a learned potential, on a structure that the potential relaxed and DFT didn't predicts that Al$_{2}$S$_{3}$ in R$\bar{3}$c has a V$_{MLIP}$ (MLIP-relaxed geometry, not DFT-relaxed) of 16.93 Å³/atom, a MLIP formation energy (MLIP-relaxed structure, no DFT relaxation) of -1.293 eV per atom and a ML-potential decomposition energy (negative if stable, structure relaxed by the potential and not by DFT) of 29 meV atom⁻¹. Experimentally, Al2S3 (P61) has a formation enthalpy of -724 kJ/mol (single crystal, 298 K). a learned potential, on a structure that the potential relaxed and DFT didn't predicts that TiNb$_{2}$O$_{4}$ in Pbcn has a V$_{MLIP}$ (MLIP-relaxed geometry, not DFT-relaxed) of 11.23 Å³/atom, a MLIP formation energy (MLIP-relaxed structure, no DFT relaxation) of -2.528 eV per atom and a ML-potential decomposition energy (negative if stable, structure relaxed by the potential and not by DFT) of 168 meV atom⁻¹. a learned potential, on a structure that the potential relaxed and DFT didn't gives SbO$_{2}$ in I2$_{1}$2$_{1}$2$_{1}$ a V$_{MLIP}$ (MLIP-relaxed geometry, not DFT-relaxed) of 17.17 Å³/atom, a MLIP formation energy (MLIP-relaxed structure, no DFT relaxation) of -1.265 eV per atom and a ML-potential decomposition energy (negative if stable, structure relaxed by the potential and not by DFT) of 335 meV atom⁻¹. In experiments on SbO2 (phase not stated), the formation enthalpy is -1.5474 eV/atom (298 K). In experiments on SbO2 (Pna21), the volume is 12.81 Å³/atom (diffraction). a learned potential, on a structure that the potential relaxed and DFT didn't predicts that Sc3B4C in P2/m has a V$_{MLIP}$ (MLIP-relaxed geometry, not DFT-relaxed) of 10.41 Å³/atom, a MLIP formation energy (MLIP-relaxed structure, no DFT relaxation) of -0.758 eV per atom and a ML-potential decomposition energy (negative if stable, structure relaxed by the potential and not by DFT) of 63 meV atom⁻¹. a learned potential, on a structure that the potential relaxed and DFT didn't predicts that Sr$_{2}$Pd$_{7}$H$_{10}$ in P4/mmm has a V$_{MLIP}$ (MLIP-relaxed geometry, not DFT-relaxed) of 10.62 Å³/atom, a MLIP formation energy (MLIP-relaxed structure, no DFT relaxation) of -0.251 eV per atom and a ML-potential decomposition energy (negative if stable, structure relaxed by the potential and not by DFT) of 58 meV atom⁻¹. a learned potential, on a structure that the potential relaxed and DFT didn't predicts that BiRh$_{3}$S$_{6}$ in Pca2$_{1}$ has a V$_{MLIP}$ (MLIP-relaxed geometry, not DFT-relaxed) of 17.67 Å³/atom, a MLIP formation energy (MLIP-relaxed structure, no DFT relaxation) of -0.426 eV per atom and a ML-potential decomposition energy (negative if stable, structure relaxed by the potential and not by DFT) of 97 meV atom⁻¹. a learned potential, on a structure that the potential relaxed and DFT didn't gives NiPd$_{7}$Se$_{2}$ in I4/mmm a V$_{MLIP}$ (MLIP-relaxed geometry, not DFT-relaxed) of 15.72 Å³/atom, a MLIP formation energy (MLIP-relaxed structure, no DFT relaxation) of -0.102 eV per atom and a ML-potential decomposition energy (negative if stable, structure relaxed by the potential and not by DFT) of 98 meV atom⁻¹. a learned potential, on a structure that the potential relaxed and DFT didn't gives Mn$_{3}$Fe$_{2}$Al$_{3}$ in P6$_{3}$/mcm a V$_{MLIP}$ (MLIP-relaxed geometry, not DFT-relaxed) of 13.60 Å³/atom, a MLIP formation energy (MLIP-relaxed structure, no DFT relaxation) of -0.162 eV per atom and a ML-potential decomposition energy (negative if stable, structure relaxed by the potential and not by DFT) of 52 meV atom⁻¹.